Calculated properties

| formula | space group | system | functional | remark | largest spin moment on one atom [μB] | experiment |
|---|---|---|---|---|---|---|
| Ba5Co5O14 | P-3m1 | - | r2SCAN meta-GGA | - | 2.900 | - |
| orthorhombic SrVSi2O7 | Cmcm | - | vdW-DF2 | - | 0.954 | - |
| Ba3Cu2O5 | - | (010) slab, ≈8-Å-thick layer with the outermost Ba substituted by Pb, indices in the ordered crystal's lattice basis | r2SCAN meta-GGA | - | 0.265 | - |
| monoclinic CuHgO2 | C2/m | - | r2SCAN meta-GGA | - | 0.636 | - |
| tetragonal NpOI | P4/nmm | - | rMS-RPBEl | - | 3.925 | - |
| trigonal MnPdPtO6 | P312 | - | HSE06 hybrid DFT | - | 2.726 | - |
| Sr2FeAlO6 | P4/mmm | Si substituting for Al, 1 in 4 | HSE12s | - | 3.573 | - |
| cubic TiMnRhGe | F-43m | (110)-oriented surface, slab thickness = 6.3 Å | GGA-PBEsol | - | 2.858 | - |
| monoclinic zinc molybdate | P2/c | Re_Zn, 1-in-4 replacement | DSH | doubtful: differences from other cells or methods may come from unequal k-meshes, smearings or other settings | 2.426 | - |
| ZrCo2Al | Fm-3m | (110) surface, 10.6 Å film | rVV10 | - | 0.075 | - |
| orthorhombic Ba4Ru3O10 | Cmce | - | HSE06 hybrid DFT | - | 1.227 | ordered moment = 1 μB (for Ru, neutron powder diffraction) |
| tetragonal Na2MnSnSe4 | P-4 | - | DFT-LDA | - | 4.597 | - |
| SrFe2O6 | P-31m | - | TASK | not the ground state | 2.835 | - |
| monoclinic SrNb2V2O11 | Cm | Hf_V (site 1 of 2), 1-in-4 replacement | GGA-PBEsol | doubtful: two programs disagree under PBEsol | 0.590 | - |
| chalcopyrite AgAlSe2 | I-42d | Co substituting for Al, 25% Co | r2SCAN+rVV10 | - | 2.191 | - |
| monoclinic GdO2 | C2/m | (010)-oriented surface, slab thickness = 3.9 Å | HSE06 hybrid DFT | - | 6.886 | - |
| BeZnTe2 | Pmc21 | neutral Zn-on-Te antisite (site 1 of 2), 32-atom cell | r2SCAN meta-GGA | doubtful: the result may have an error that comes from the set-up or the analysis | 0.208 | - |
| antifluorite magnesium germanide | Fm-3m | Ga_Mg, 1-in-32 replacement | DSH | - | 0.034 | - |
| rhombohedral RbEuS2 | R-3m | (11-20)-oriented surface, slab thickness = 4.1 Å | TM | - | 6.151 | - |
| GdCuOSe | P4/nmm | (100) surface, 5.8 Å film | HISS | - | 6.927 | - |
| cubic Rb2ReBr6 | Fm-3m | (110)-oriented surface, slab thickness = 11.1 Å | GGA-PBEsol | not the ground state | 2.034 | - |
| UAs | Fm-3m | - | HISS | doubtful: the cells may be in different spin or electronic states, so their differences needn't come from the stated change | 2.515 | ordered moment = 2.2 μB (for U) |
| NiMoF6 | R-3 | neutral Cu interstitial, 32-atom cell | r2SCAN+rVV10 | doubtful: the result may have an error that comes from the set-up or the analysis | 1.729 | - |
| trigonal MgInVCl6 | P312 | (11-20)-oriented surface, slab thickness = 12.6 Å | r2SCAN+rVV10 | doubtful: the result may have an error that comes from the set-up or the analysis | 1.867 | - |